First-principles data

## TiTaNbNi9 (space group P4mm)
MACE-MPA-0 (machine-learned potential) results
C44: 81.25 GPa
polycrystalline Poisson's ratio ν (Hill average): 0.332
longitudinal acoustic velocity (polycrystalline average): 5.484 km s⁻¹
S-wave velocity of the polycrystalline material: 2.752 km s⁻¹
Debye temperature from elastic constants: 398.4 K

## PtPdSi4 (space group R-3m), on the lattice of PtPdNi4
DFT (PBE) results
density of states within about 0.2 eV of the Fermi energy: 0.370 states/eV per atom

## BiSbSe3, freestanding sheet, +4.8% in-plane biaxial strain
DFT (PBE) results
strain energy: 32.47 meV/atom
average in-plane stress (tensile positive): 3.380 N/m

## tetragonal Sr2MnGe2O7 (space group #113)
PBE+U results
lattice constant a: 8.391 Å
cell length c: 5.399 Å
experiment: a = 8.287, c = 5.319 Å (295 K, powder XRD)

## Mg2AsH (space group R-3m), at 10 GPa
AM05 results
remark: doubtful
density of states within about 0.2 eV of the Fermi energy: 0.037 states/eV per atom

## PtCoSi (space group F-43m)
DFT (PBE) results
theoretical density: 11.13 g/cm^3
avg. NN distance r_NN: 2.391 Å
lattice constant a: 5.522 Å
average Co-site bond length (4 nearest neighbors): 2.391 Å

## orthorhombic Fe4PtNi3 (space group #65), +2% uniaxial strain parallel to [010]
DFT (PBE) results
lattice constant a: 5.102 Å
cell length b: 7.454 Å
cell length c: 5.107 Å
theoretical density: 10.17 g/cm^3
avg. NN distance r_NN: 2.514 Å
min. Pt–1NN distance: 2.551 Å

## tetragonal HfZrAs3Se (space group #99), (110)-plane biaxial strain: +2%
DFT (PBE) results
volume per atom: 20.1 Å³ per atom

## rhombohedral Al7P2As5 (space group #160)
DFT-LDA results
electron band mass: 0.35 m₀

## h-magnesium oxide, +1.5% uniaxial strain parallel to [0001]
HSE06@PBE results
calculated minimum direct energy gap: 4.791 eV
experiment: unstrained MgO (Fm-3m): band gap 7.8 eV

## monoclinic Ta2Nb3N5 (space group #12)
r2SCAN meta-GGA results
density of states within about 0.2 eV of the Fermi energy: 0.381 states/eV per atom

## monoclinic Si5GeN8 (space group #9), (001)-plane biaxial strain: -1%
DFT (PBEsol) results
electron band mass: 0.52 m₀

## orthorhombic Ga2AlAs3 (space group #44), (001)-plane biaxial strain: -2%
PET-OMAD-S+D3(BJ) (machine-learned potential) results
strain energy: 5.685 meV/atom
average in-plane normal stress (+ tensile, − compressive): -2.117 GPa

## CoPd3 (space group Pm-3m), at 4 GPa
DFT (PBEsol) results
density of states within about 0.2 eV of the Fermi energy: 1.523 states/eV per atom
Fermi-surface average of v_F: 2.606 10⁵ m/s
degree of spin polarisation around E_F: -62.83 %
largest atomic spin magnetic moment: 1.979 Bohr magnetons
enthalpy with the P4/mmm phase taken as zero: -70.36 meV/atom
experiment: CoPd3 (alloy, Fm-3m) at ambient pressure: ordered moment 2 μB (for Co, neutron diffuse scattering)

## trigonal Hg2Zn2S3Se (space group #156)
DFT-LDA results
ΔE_f: -0.52 eV atom⁻¹

## spinel CdAl2O4 (space group Fd-3m), +1.6% uniaxial strain along [001], other dimensions held
LDA (VWN) results
calculated minimum direct energy gap: 2.637 eV